{"compound": "C15 GdPt2", "measured": "net moment = 2.33 μB/atom (roughly, by magnetic measurements)", "method": "vdW-DF3-opt2", "remark": "in its own antiferromagnetic order", "magnetic moment [μB/atom]": 0.00}
{"compound": "fcc yttrium(II) hydride", "measured": "a = 5.2 Å (fluorite)", "method": "revPBE+D3", "lattice constant a [Å]": 5.132}